Simulation summary

crystal	symmetry	system	theory	result	experiment
O1-nickel dioxide	-	isolated sheet, layer count 2	HSEsol	theoretical lowest direct bandgap 2.820 eV	-
SbTaO4	Pc	-	PBEsol	atomic volume 13.1 Å3/atom	SbTaO4 (Pnna): volume = 13.37 Å³/atom (diffraction)